At the r2SCAN+rVV10 level, FeGeF<sub>6</sub> (space group R-3, no. 148) shows a V/N of 11.7 Å³/atom.
According to PBEsol, AlYGaSn (space group Pmmm) has a V/N of 20.9 Å³/atom.
At the PBEsol level, ZnCd<sub>3</sub>Te<sub>3</sub>Se (space group R3m, no. 160) shows a V/N of 31.0 Å³/atom.
At the Hartree-Fock level, CsNa<sub>2</sub>TaS<sub>4</sub> (space group I-42m, no. 121) shows a V/N of 33.1 Å³/atom.
According to PBEsol, CaAl<sub>2</sub>SnO<sub>6</sub> (space group R3, no. 146) has a V/N of 10.3 Å³/atom.
According to LDA, K<sub>3</sub>H<sub>3</sub>Br<sub>2</sub>ClI<sub>3</sub> (space group P1, no. 1) has a V/N of 33.3 Å³/atom.
According to vdW-DF2, B<sub>2</sub>PSb (space group I-42d, no. 122) has a V/N of 15.4 Å³/atom.
According to r2SCAN+SOC, LaY<sub>4</sub> (space group I4/m, no. 87) has a V/N of 34.1 Å³/atom.
At the PBEsol level, BaNiF<sub>6</sub> (space group R-3m, no. 166) (uniaxial strain ∥ [1-100]: -1%) shows a V/N of 13.3 Å³/atom.
According to PET-MAD-S 1.6 (machine-learned potential), Pb<sub>6</sub>S<sub>2</sub>TeSe<sub>3</sub> (space group Amm2, no. 38) has a V/N of 29.6 Å³/atom.
According to r2SCAN, MnP-type PtGe ((001) plane strained biaxially by -3%) has a V/N of 16.0 Å³/atom. As measured, unstrained PtGe (Pnma) has a volume of 16.14 Å³/atom (diffraction).
According to r2SCAN, MgZr<sub>3</sub> (space group P-6m2, no. 187) has a V/N of 23.3 Å³/atom.